compound & space group & case & theory & remark & result & experiment \\
\hline
ReSSe & P-3m1 & - & optB88-vdW & without LO-TO splitting & ω_max(Γ) 371 cm-1 & - \\
intermetallic Co3NiFe4 & Im-3m & uniaxial [001] strain of -1.5% & DFT-PBE & - & mean density of states in a window of roughly ±0.2 eV centred on EF 1.041 states/eV per atom; spin polarisation in the vicinity of the Fermi level -70.83 %; largest on-site spin moment 2.774 Bohr magnetons; energy relative to the unstrained structure 0.355 meV atom⁻¹; stress along the uniaxial loading direction (positive for tension) -0.851 GPa & - \\
TiHfCN & P4/mmm & (001) plane strained biaxially by +2% & DFT-PBE & - & lowest optical phonon frequency at Γ (imaginary shown as negative) 211.3 cm-1 & - \\
magnesium rhodium arsenide (MgRhAs2) & R3m & - & PET-OMat-S (machine-learned potential) & - & lowest optical phonon frequency at Γ (imaginary shown as negative) 37.30 cm-1 & - \\
sodium lithium hydride (Na4LiH5) & I4/mmm & - & DFT-PBEsol & - & lowest optical phonon frequency at Γ (imaginary shown as negative) -157.8 cm-1 & - \\
BiTeCl & P63mc & -0.75% uniaxial strain along [0001] & rVV10 & - & computed energy band gap 0.96 eV & unstrained BiTeCl (polar hexagonal layered, P63mc): band gap = 0.7 eV (optical spectroscopy) \\
Hf2Zr2Se3S5 & - & 2D slab, under an in-plane biaxial strain of -1.5% & DFT-PBE & - & conduction-band effective mass 0.36 m_0 & - \\
Ga7P6As & Imm2 & - & MACE-MPA-0 (machine-learned potential) & without LO-TO splitting & ω_max(Γ) 362 cm-1 & - \\
Na2V2O5F2 & C2/c & - & PBE+U & - & largest on-site spin moment 0.000 Bohr magnetons & - \\
ZnGeBr6 & - & 2D slab & DFT (LDA) & - & computed smallest direct gap 1.430 eV & - \\
In2PBr & P-6m2 & - & DFT-PBEsol & - & conduction-band effective mass 0.56 m_0 & - \\
Hg4SiS6 & Cc & - & AM05 & - & average volume per atom 23.5 Å^3/atom & volume = 22.96 Å³/atom (diffraction) \\